GeV2O4F2 (Pnma): calculated and measured properties

Volume. Calculations give 11.21 Å³/atom with PBEsol, 12.18 Å³/atom with CHGNet 0.3.0 (machine-learned potential), 11.48 Å³/atom with r²SCAN+U, 12.09 Å³/atom with PET-OMat-S (machine-learned potential) and 11.28 Å³/atom with r²SCAN. In the lab it is 11.33 Å³/atom (diffraction).